Computed values

We ran PBEsol+D3 on CuAu-ordered GaAlAs2 (space group P-4m2) and found that its calculated band gap is 0.96 eV.
When monoclinic Cu₂EuSn₂ (space group C2/m) is calculated with MACE-MPA-0 (machine-learned potential), the mean atomic volume is 22.1 Å^3/atom.
When Li2MgSnS4 (space group P2/m) (on the lattice of Li2MgSnSe4) is calculated with vdW-DF2, the calculated Eg (direct) is 0.266 eV.
We ran r2SCAN+rVV10 on tetragonal LuMgNO (space group P4/mmm) (fixed LuFeNO cell) and found that its calculated Eg (direct) is 1.313 eV.
We ran r²SCAN on orthorhombic GeIn₂O₇Si (space group Imma) (remark: doubtful: the cell and its end members may not have kept one structure) and found that its ΔE_mix vs. Fd3̄m In₂Si₂O₇ and Fd3̄m In₂Ge₂O₇ is -1.920 meV/atom.
When CsLi2As (space group R-3m) is calculated with LDA (remark: without LO-TO splitting), the highest Γ-point phonon frequency is 444 cm^-1.
When trigonal S₃SiTl (space group P3̄1m) is calculated with HSE06+D3(BJ), the calculated band gap is 1.01 eV.
When Ta5V3W2Ru2 (space group I4mm) is calculated with r²SCAN, the crystallographic density Dx is 14.37 g/cm³, the avg. NN distance rNN is 2.699 Å, the lattice constant a is 4.434 Å, the lattice parameter c is 19.13 Å, the average nearest-neighbor distance around Ta (CN = 14) is 2.922 Å and the average nearest-neighbor distance around V (CN = 14) is 2.903 Å.
When K2NaH2F (space group Cmcm) is calculated with GGA-PBEsol, the speed of sound (longitudinal, polycrystalline) is 4.779 km s⁻¹, the vt (polycrystal) is 2.838 km s⁻¹ and the Debye temperature (elastic) is 356.1 K.
When orthorhombic Ge₂Hf (space group Cmcm) (uniaxial [001] strain of -2%) is calculated with HSE, the mean atomic volume is 17.6 Å^3/atom. Measurements on unstrained Ge2Hf (Cmcm) find a volume of 18.03 Å³/atom (diffraction).
When tetragonal ordered Mg₀.₅Zn₀.₅O (space group I4₁/amd) is calculated with HSE12s, the calculated Eg (direct) is 5.241 eV. Measurements on Mg0.5Zn0.5O (alloy, P63mc) find a band gap of 4.5 eV (film).
We ran r²SCAN on Ni6GeSi2 (space group P-6) and found that its crystallographic density Dx is 8.027 g/cm³, its avg. NN distance rNN is 2.327 Å, its lattice constant a is 6.373 Å, its lattice parameter c is 2.829 Å and its mean distance between the Ni site and its first-shell neighbors is 2.461 Å.
We ran GGA-PBEsol on tetragonal Al₅Cu₄Ru (space group P4/mmm) (remark: without LO-TO splitting) and found that its highest Γ-point phonon frequency is 409 cm^-1.
When hexagonal AsAuLa (space group P6₃/mmc) is calculated with PET-MAD-S 1.6 (machine-learned potential) (remark: without LO-TO splitting), the highest Γ-point phonon frequency is 154 cm^-1.
We ran PBEsol+SOC on monoclinic Co₅Ge (space group P2/m) and found that its magnetic moment per atom is 1.08 μB/atom.
We ran PET-OMat-S (machine-learned potential) on trigonal Al₂Ge₂O₈Sr (space group P3̄) and found that its G_Hill is 34.78 GPa, its Young's modulus E in the Hill approximation is 91.23 GPa, its C11 is 148.5 GPa, its C12 is 70.55 GPa, its C13 is 45.54 GPa and its C33 is 117.9 GPa.
We ran r2SCAN+D3(BJ) on Ta2NbAsP2 (space group Amm2) and found that its mean atomic volume is 16.1 Å^3/atom.
We ran GGA-PBEsol on Zr2TiNbN4 (space group P3m1) and found that its electron-phonon resistivity at 300 K is 30.2 μΩ·cm.
We ran r²SCAN on monoclinic Se₅V₂ (space group C2/c) (remark: doubtful) and found that its mean atomic volume is 21.8 Å^3/atom.
When Tl2Pb2S3 (space group C2/m) (+1% biaxial strain in the (001) plane) is calculated with BEEF-vdW, the mean atomic volume is 32.1 Å^3/atom.
When orthorhombic ordered BaMg₀.₅Cd₀.₅Ga₃ (space group C222) is calculated with OFR2, the heat of formation is -0.44 eV/atom.
When triclinic As₃Ba₂I₃Ra₄ (space group P1̄) is calculated with HSE, the crystallographic density Dx is 5.511 g/cm³, the avg. NN distance rNN is 3.424 Å, the lattice constant a is 8.537 Å, the unit-cell parameter b is 8.538 Å, the lattice parameter c is 8.978 Å and the average nearest-neighbor distance around Ra (CN = 3) is 3.353 Å.
We ran r²SCAN on hexagonal CdYZn₄ (space group P6/mmm) and found that its ρλ along the c-axis is 12.18 10⁻¹⁶ Ω m².
We ran PBEsol+SOC on LiFeF4 (space group Cmmm) and found that its magnetic moment per atom is 0.00 μB/atom.